Calculated properties

crystal & space group & system & measured & method & remark & result \\
\hline
ZrWC & P3m1, No. 156 & neutral missing W atom (v$_{W}$), 27-atom cell & - & DFT (PBEsol) & - & average DOS within approximately ±0.4 eV of the Fermi level 0.596 states/eV per atom \\
Ga$_{3}$Te$_{2}$Se & Cm, No. 8 & atomically thin sheet, 2 layers & - & PET-MAD-S 1.6+D3(BJ) (machine-learned potential) & - & cleaving energy 0.27 J m⁻² \\
WMo$_{2}$Se$_{6}$ & Cm, No. 8 & - & - & PBE+rVV10L & - & calculated max. energy gap near E$_{F}$ 0.757 eV; calculated electronic gap between occupied and empty levels 0.757 eV \\
chalcopyrite copper aluminium ditelluride & - & (110) facet, 6.4 Å film & - & DFT (PBEsol) & - & EA 5.00 eV \\
ZB indium monophosphide & - & - & a = 5.86 Å (single crystal, 300 K) & DFT (PBEsol) & - & lattice constant a 5.874 Å \\
tantalum(IV) carbide & - & (001)-oriented film, about 11 Å thick, with V for the outermost Ta & - & DFT (PBEsol) & - & average nearest-neighbor distance ⟨d$_{NN}$⟩ 2.095 Å; thickness between the outermost atoms 8.759 Å; distance from a substituted site to the nearest host atom in the film 1.970 Å \\
chalcopyrite cadmium germanium diarsenide & - & (110) facet, 8.4 Å film & - & PBE+D3(BJ) & - & EA 4.36 eV \\
wurtzite cuprous hydride & - & (10$\bar{1}$0) facet, 12.2 Å film & - & DFT (PBEsol) & - & EA 3.97 eV \\
In3Al2As5 & Cm & Te substituting for As (site 2 of 5), 1 in 15 & - & PBE+D4 & - & substitutional energy 0.74 eV \\
Cd3SeTe2 & P3m1 & neutral Te vacancy (site 4 of 4), 36-atom cell & - & DFT (PBEsol) & - & mean outward relaxation of the nearest neighbours around the defect -0.465 Å; largest atomic shift in the host crystal 0.876 Å \\
YSc$_{3}$InN$_{5}$ & Imm2, No. 44 & (010) facet, 9.2 Å film & - & DFT (PBE) & doubtful: it includes the strain energy of another functional's geometry & specific surface energy 0.90 J m⁻² \\
Ge$_{2}$SiN$_{4}$ & P2$_{1}$/m, No. 11 & (010) facet, 7.6 Å film & - & MACE-MPA-0 (machine-learned potential) & - & specific surface energy 2.01 J m⁻² \\
LiAl$_{5}$O$_{8}$ & Pmna, No. 53 & - & - & DFT (PBEsol) & - & electron effective mass m* 0.40 m_0 \\
Ca$_{3}$AsPO$_{8}$ & R3m, No. 160 & - & - & PBEsol+D3(BJ) & doubtful: the cell and its end members may not have kept one structure & ΔH$_{mix}$ relative to Ca$_{3}$P$_{2}$O$_{8}$ (R$\bar{3}$m) and Ca$_{3}$As$_{2}$O$_{8}$ (R$\bar{3}$m) 11.88 meV per atom \\
Bi$_{2}$InSbSe$_{6}$ & Cm, No. 8 & - & - & PBE+D3(BJ) & - & electron effective mass m* 0.23 m_0 \\
Ga$_{5}$AlN$_{6}$ & P31m, No. 157 & - & - & DFT (PBE) & - & mean atomic volume 11.6 A^3/atom \\
Hf$_{2}$Ta$_{3}$C$_{5}$ & Immm, No. 71 & - & - & PET-OMat-S (machine-learned potential) & - & frequency of the lowest Γ-point optical mode (negative values denote imaginary frequencies) 90.19 cm-1 \\
SnSi$_{3}$ & P3m1, No. 156 & Sb dopant on a Sn site (Sb$_{Sn}$), 1 in 9 & - & PBE0 & - & maximum site-projected spin moment 0.038 μ_B \\
LaCo$_{2}$Ge$_{2}$ & I4/mmm, No. 139 & (100) facet, 6.0 Å film & - & DFT (r2SCAN) & - & specific surface energy 1.65 J m⁻² \\
NiTeSe & P3m1 & Cl substituting for Te, 1 in 9 & - & DFT (LDA) & doubtful: it includes the strain energy of another functional's geometry & substitutional energy -0.53 eV \\
AlGa3PSb3 & Pm & - & - & DFT (PBEsol) & doubtful & G$_{H}$ 31.48 GPa; isotropic Young's modulus in the Voigt–Reuss–Hill (VRH) scheme 79.78 GPa; Voigt-Reuss-Hill Poisson ratio ν$_{VRH}$ 0.267; H$_{V}$ (empirical estimate) 4.753 GPa; isotropic aggregate V$_{P}$ 4.471 km/s; aggregate shear-wave velocity V$_{S}$ 2.519 km/s \\
rock-salt SnSe & Fm-3m & (110) surface, 4.2 Å film & SnSe (orthorhombic (GeS-type, Pnma)): ionisation energy = 4.92 eV ((100) face, XPS secondary cut-off) & DFT (PBEsol) & - & E$_{vac}$ − E$_{VBM}$ 4.78 eV \\
TaNbCN & R3m, No. 160 & (11$\bar{2}$0) facet, 6.3 Å film & - & DFT (PBEsol) & - & work function Φ 3.95 eV \\
Zr2TaRuO8 & Imm2 & - & - & SCAN & - & maximum site-projected spin moment 0.825 μ_B \\
vacancy-ordered double perovskite cesium hexabromoplatinate(IV) & Fm$\bar{3}$m, No. 225 & (110) facet, 3.8 Å film & - & r2SCAN+D3(BJ)-ATM & - & specific surface energy 0.19 J m⁻² \\
Zn$_{2}$PI & R3m, No. 160 & atomically thin sheet, 1 layer & - & rev-vdW-DF2 & - & reciprocal of the direction-averaged inverse hole effective mass 0.173 m_0 \\
MoTe$_{4}$Br & P$\bar{1}$, No. 2 & - & - & DFT (LDA) & doubtful & electron effective mass m* 0.36 m_0 \\
α-quartz germanium(IV) oxide & - & - & formation enthalpy = -551 kJ/mol, or -1.904 eV/atom (hexagonal, 298 K) & PW91 & doubtful: it includes the strain energy of another functional's geometry & enthalpy of formation -1.59 eV/atom \\
fluorite strontium difluoride & Fm$\bar{3}$m, No. 225 & (110) facet, 12.0 Å film & - & DFT (LDA) & - & average nearest-neighbor distance ⟨d$_{NN}$⟩ 2.408 Å; slab thickness d between the centres of the outermost atoms 10.01 Å; shortest nearest-neighbor distance 2.361 Å \\
Hf$_{2}$Te$_{3}$Se & - & atomically thin sheet & - & CHGNet 0.3.0 (machine-learned potential) & doubtful: the cell and its end members may not have kept one structure & ΔE$_{mix}$ vs. isostructural 2D HfSe$_{2}$ and 2D HfTe$_{2}$ -9.980 meV per atom \\
ZnCdO$_{2}$ & P$\bar{4}$m2, No. 115 & - & - & DFT (PBEsol) & - & G$_{H}$ 24.89 GPa; isotropic Young's modulus in the Voigt–Reuss–Hill (VRH) scheme 69.97 GPa; ΔH$_{mix}$ relative to CdO (F$\bar{4}$3m) and ZnO (F$\bar{4}$3m) 20.78 meV per atom; Voigt-Reuss-Hill Poisson ratio ν$_{VRH}$ 0.405; isotropic aggregate V$_{P}$ 4.996 km/s; aggregate shear-wave velocity V$_{S}$ 1.993 km/s \\
FeB-type titanium monosilicide & Pnma, No. 62 & - & band gap = 0 eV (metallic, no gap) & rVV10 & - & calculated band gap E$_{g}$ 0.00 eV \\